Calculated properties

Task: estimate the r2SCAN result for ThNiGe [F-43m].
Answer: pressure coefficient of the highest zone-center phonon frequency 2.44 cm⁻¹ per GPa, −∂ln ω/∂ln V of the highest-frequency phonon at Γ 1.64, Raman pressure coefficient ∂ω/∂p (highest-frequency Raman line) 2.44 cm⁻¹ per GPa, lowest mode Grüneisen parameter among Γ-point phonons above 50 cm⁻¹ 1.64, B (hydrostatic compression) 117 GPa and maximum zone-center phonon frequency without the nonanalytic correction 173 cm⁻¹

Q: What does r2SCAN give for Ca2LaH2F5 [Imm2]?
A: The pressure coefficient of the highest zone-center phonon frequency is 11.84 cm⁻¹ per GPa, the −∂ln ω/∂ln V of the highest-frequency phonon at Γ is 1.06, the pressure shift rate dν/dP of the highest-wavenumber Raman band is 11.84 cm⁻¹ per GPa, the lowest mode Grüneisen parameter among Γ-point phonons above 50 cm⁻¹ is 0.69, the B (hydrostatic compression) is 91 GPa and the maximum zone-center phonon frequency without the nonanalytic correction is 1025 cm⁻¹.

Q: What does r2SCAN give for CsKHfCl6 [F-43m]?
A: The pressure coefficient of the highest zone-center phonon frequency is 8.33 cm⁻¹ per GPa, the −∂ln ω/∂ln V of the highest-frequency phonon at Γ is 0.33, the Raman pressure coefficient ∂ω/∂p (highest-frequency Raman line) is 8.33 cm⁻¹ per GPa, the lowest mode Grüneisen parameter among Γ-point phonons above 50 cm⁻¹ is 0.28 and the B (hydrostatic compression) is 13 GPa.

Q: What does PBEsol give for Lu2Si2O7 [C2/m]?
A: The pressure coefficient of the highest zone-center phonon frequency is 5.03 cm⁻¹ per GPa, the −∂ln ω/∂ln V of the highest-frequency phonon at Γ is 0.70, the Raman pressure coefficient ∂ω/∂p (highest-frequency Raman line) is 7.08 cm⁻¹ per GPa, the lowest mode Grüneisen parameter among Γ-point phonons above 50 cm⁻¹ is -2.39, the B (hydrostatic compression) is 151 GPa and the maximum zone-center phonon frequency without the nonanalytic correction is 1079 cm⁻¹.

Q: What does r2SCAN give for CeThRh2Sb2 [P-4m2]?
A: The pressure coefficient of the highest zone-center phonon frequency is 2.77 cm⁻¹ per GPa, the −∂ln ω/∂ln V of the highest-frequency phonon at Γ is 1.88, the Raman pressure coefficient ∂ω/∂p (highest-frequency Raman line) is 2.77 cm⁻¹ per GPa, the lowest mode Grüneisen parameter among Γ-point phonons above 50 cm⁻¹ is 1.71, the B (hydrostatic compression) is 114 GPa and the maximum zone-center phonon frequency without the nonanalytic correction is 168 cm⁻¹.

Q: What does r2SCAN give for NaSr2AuO4 [P4/mmm]?
A: The pressure coefficient of the highest zone-center phonon frequency is 5.95 cm⁻¹ per GPa, the −∂ln ω/∂ln V of the highest-frequency phonon at Γ is 0.81, the Raman pressure coefficient ∂ω/∂p (highest-frequency Raman line) is 5.95 cm⁻¹ per GPa, the lowest mode Grüneisen parameter among Γ-point phonons above 50 cm⁻¹ is -3.16, the B (hydrostatic compression) is 89 GPa and the maximum zone-center phonon frequency without the nonanalytic correction is 655 cm⁻¹.

Q: What does r2SCAN give for beta-TaON?
A: The pressure coefficient of the highest zone-center phonon frequency is 3.74 cm⁻¹ per GPa, the −∂ln ω/∂ln V of the highest-frequency phonon at Γ is 1.29, the Raman pressure coefficient ∂ω/∂p (highest-frequency Raman line) is 3.74 cm⁻¹ per GPa, the lowest mode Grüneisen parameter among Γ-point phonons above 50 cm⁻¹ is -1.51, the B (hydrostatic compression) is 291 GPa and the maximum zone-center phonon frequency without the nonanalytic correction is 845 cm⁻¹.
Experiment gives TaON (P21/c) a highest zone-centre phonon of 835 cm⁻¹ (powder, Raman at ambient conditions).

Task: estimate the r2SCAN result for CdPdF4 [I4/mcm].
Answer: pressure coefficient of the highest zone-center phonon frequency 5.70 cm⁻¹ per GPa, −∂ln ω/∂ln V of the highest-frequency phonon at Γ 1.12, Raman pressure coefficient ∂ω/∂p (highest-frequency Raman line) 5.70 cm⁻¹ per GPa, lowest mode Grüneisen parameter among Γ-point phonons above 50 cm⁻¹ 0.15, B (hydrostatic compression) 102 GPa and maximum zone-center phonon frequency without the nonanalytic correction 518 cm⁻¹

Task: estimate the r2SCAN result for Be2ThF8 [I-4m2].
Answer: pressure coefficient of the highest zone-center phonon frequency 5.15 cm⁻¹ per GPa, −∂ln ω/∂ln V of the highest-frequency phonon at Γ 0.39, Raman pressure coefficient ∂ω/∂p (highest-frequency Raman line) 5.15 cm⁻¹ per GPa, lowest mode Grüneisen parameter among Γ-point phonons above 50 cm⁻¹ -3.70, B (hydrostatic compression) 68 GPa and maximum zone-center phonon frequency without the nonanalytic correction 890 cm⁻¹

Task: estimate the r2SCAN result for half-Heusler TaFeSb [F-43m].
Answer: pressure coefficient of the highest zone-center phonon frequency 2.62 cm⁻¹ per GPa, −∂ln ω/∂ln V of the highest-frequency phonon at Γ 1.80, Raman pressure coefficient ∂ω/∂p (highest-frequency Raman line) 2.62 cm⁻¹ per GPa, lowest mode Grüneisen parameter among Γ-point phonons above 50 cm⁻¹ 1.80, B (hydrostatic compression) 190 GPa and maximum zone-center phonon frequency without the nonanalytic correction 276 cm⁻¹

Q: What does r2SCAN give for AlSiCN [P3m1]?
A: The pressure coefficient of the highest zone-center phonon frequency is 4.62 cm⁻¹ per GPa, the −∂ln ω/∂ln V of the highest-frequency phonon at Γ is 1.25, the Raman pressure coefficient ∂ω/∂p (highest-frequency Raman line) is 4.62 cm⁻¹ per GPa, the lowest mode Grüneisen parameter among Γ-point phonons above 50 cm⁻¹ is 0.01, the B (hydrostatic compression) is 217 GPa and the maximum zone-center phonon frequency without the nonanalytic correction is 801 cm⁻¹.

Task: estimate the r2SCAN result for ZrGeO4 [I41/amd].
Answer: pressure coefficient of the highest zone-center phonon frequency 5.90 cm⁻¹ per GPa, −∂ln ω/∂ln V of the highest-frequency phonon at Γ 1.36, Raman pressure coefficient ∂ω/∂p (highest-frequency Raman line) 5.90 cm⁻¹ per GPa, lowest mode Grüneisen parameter among Γ-point phonons above 50 cm⁻¹ -9.22, B (hydrostatic compression) 210 GPa and maximum zone-center phonon frequency without the nonanalytic correction 909 cm⁻¹
When ZrGeO4 (I41/a) is measured, the highest zone-centre phonon is 802 cm⁻¹ (powder, Raman spectroscopy).